First-principles data

- BaKO$_4$V in No. 62: r2SCAN meta-GGA mean atomic volume 17.0 A^3/atom; vs observed: volume = 16.99 Å³/atom (diffraction)
- AlBaInO$_4$ in No. 173: HSE06 hybrid DFT calculated band gap 4.36 eV
- Cs$_2$La$_2$NbO$_{14}$Ta$_3$ in No. 35: HSE06 hybrid DFT magnetic moment per atom 0.00 μ_B/atom
- MoO$_4$Sn in No. 62: r2SCAN meta-GGA mean atomic volume 19.0 A^3/atom
- As$_{16}$Ga$_{14}$MnSn (110) in No. 121: r2SCAN meta-GGA surface formation energy 0.69 J/m²
- Be$_2$Ni$_5$Ta in No. 129: r2SCAN meta-GGA shear modulus 118 GPa, E-modulus 301 GPa
- NaNb2O4 in Pnnm: r2SCAN meta-GGA shear modulus 58 GPa, E-modulus 149 GPa
- Nb$_2$Se$_4$Sr (010) in No. 57: r2SCAN+rVV10 WF 1.59 eV
- Pd5Tl3 in C2/c, (100) surface: r2SCAN meta-GGA WF 4.17 eV
- O$_6$Pa$_2$Sn in No. 2: r2SCAN meta-GGA B$_0$ 117 GPa
- Ni$_{14}$SiV (011) in No. 47: r2SCAN meta-GGA energy of hydrogen adsorption with the regularized-restored SCAN (r²SCAN) functional -0.69 eV, r²SCAN adsorption energy of NH$_2$ -0.98 eV, E$_{ads}$(H) − E$_{ads}$(NH$_2$) (r²SCAN) 0.29 eV
- N$_2$Sc$_3$Zn in No. 194: r2SCAN meta-GGA B$_0$ 125 GPa